Computed values

DFT-r2SCAN predicts that the praseodymium magnesium carbide Pr6Mg23C (Fm-3m) has a mean atomic volume of 25.1 Å³/atom. In the lab, it shows a volume of 25.36 Å³/atom (298 K, diffraction).
DFT-r2SCAN predicts that RaPdTeO6 (P312) has an oxygen 2p occupation number per atom of 5.0 and a normalized first moment of the occupied O 2p projected density of states about the VBM of -2.67 eV.